Compound & Symmetry & System & observed & Functional & Remark & Result \\
\hline
Gd3O2F4 & No. 139 & - & - & SevenNet-0 (machine-learned potential) & - & single-crystal elastic constant C44 47.10 GPa; Poisson's ratio from the Hill-averaged bulk and shear moduli 0.282; vL (polycrystal) 4.235 km s⁻¹; polycrystalline transverse sound velocity 2.335 km s⁻¹; Debye temperature from elastic constants 327.1 K \\
barium lead titanium oxide (BaPbTi2O6) & No. 38 & - & - & PBEsol & - & cell volume per atom 12.5 Å³/atom \\
Al4BN4Sb & No. 160 & - & - & vdW-DF3-opt2 & - & DOS within ~0.2 eV of EF 0.102 states/eV per atom \\
Hg3Sn2Se5 & I4/mmm & - & - & LDA & doubtful: it includes the strain energy of another functional's geometry & ΔEf -0.32 eV/atom \\
MgMn4S3Se2 & R3m & on the lattice of MgCd4S3Se2 & - & r²SCAN & - & magnetic moment per atom 2.00 Bohr magnetons per atom \\
ordered Zn0.4Cd0.2Hg0.4Se0.4Te0.6 & No. 1 & P1 chemical order, 54% hetero-pairs & - & Stillinger-Weber (force field) & - & ΔE relative to the Cm ordered structure (54% unlike pairs) 1.032 meV per atom \\
yttrium iron carbide (Y2FeC) & No. 71 & - & - & SOGGA & - & DOS within ~0.2 eV of EF 0.801 states/eV per atom; ⟨vF⟩ 2.927 10⁵ m/s; spin polarization near the Fermi level 5.68 %; largest local magnetic moment (spin contribution) 0.885 μ_B \\
cobalt platinum titanium silicide (Co2PtTiSi2) & No. 115 & - & - & OFR2 & - & cell volume per atom 14.1 Å³/atom \\
W2SSe3 & Cm & - & - & HSE06+D3(BJ) & - & calculated band gap 1.46 eV \\
AgPtB & P-3m1 & -2% uniaxial strain along [11-20] & - & HSE06 & - & calculated band gap 0.00 eV \\
intermetallic Sc3Rh2Pt & No. 123 & biaxial ε∥ = -1%, (001) plane & - & HISS & doubtful: the k-mesh, or the interpolation on it, may be too coarse & DOS within ~0.2 eV of EF 0.276 states/eV per atom; strain energy 3.563 meV per atom; average in-plane stress (tensile positive) -3.382 GPa \\
intermetallic Sn2PbBi2 & No. 139 & - & - & OFR2 & - & DOS within ~0.2 eV of EF 0.511 states/eV per atom \\
barium cobalt copper silicide (Ba4CoCuSi6) & No. 42 & - & - & PBEsol+DMFT & - & calculated band gap 0.00 eV \\
intermetallic MgCoIrSn & No. 216 & same cell size and shape as MgRuIrSn & - & rSCAN & - & magnetic moment per atom 0.28 Bohr magnetons per atom \\
intermetallic Pd2AuTl & No. 131 & at a pressure of 2 GPa & - & r²SCAN & - & cell volume per atom 17.2 Å³/atom \\
Bi2Ge3O9 & P63/m & -3.6% biaxial strain in the (11-20) plane, other dimensions held & - & r²SCAN0 & - & calculated smallest valence-to-conduction band gap at the same k-point 5.493 eV \\
iron cobalt indium nitride (FeCo2InN) & No. 123 & - & - & PBEsol & - & ΔEf -0.13 eV/atom \\
trigonal Se & - & +4.5% axial strain along [11-20] at fixed cross-section & unstrained Se (chain-structured selenium, P3121): highest zone-centre phonon = 236 cm⁻¹ (powder, Raman spectroscopy) & r²SCAN+D3(BJ) & without LO-TO splitting & highest optical phonon frequency at Γ 241 cm⁻¹ \\
CsCl-type LaSb & No. 221 & - & LaSb (Fm-3m): formation enthalpy = -261.1 kJ/mol (300 K, direct-reaction isoperibol calorimetry) & HSE06 & - & ΔEf -1.19 eV/atom \\
intermetallic Au2GaPb2 & No. 36 & -2.25% [100] uniaxial strain & - & r²SCAN & - & length of lattice vector a 4.223 Å; lattice parameter b 13.70 Å; lattice constant c 8.912 Å; crystallographic density Dx 11.31 g/cm³; mean distance to the closest neighbouring atom 2.701 Å; shortest Ga–X distance (X in the first shell) 2.574 Å \\
C8H8Br4 & No. 14 & biaxial ε∥ = +2.25%, (001) plane & - & TPSSh & - & calculated band gap 4.31 eV \\
Ga6TeSe2S3 & No. 156 & +1.5% [1-100] uniaxial strain & - & HSE06+D3 & - & cell volume per atom 24.6 Å³/atom \\
Zr3Ge4 & Cmcm & +2% biaxial strain in the (100) plane & - & r²SCAN & - & calculated band gap 0.00 eV \\
C24H15F6O8PTe8 & P-1 & - & - & PBEsol+D3(BJ) & doubtful: it includes the strain energy of another functional's geometry & ΔEf -0.30 eV/atom \\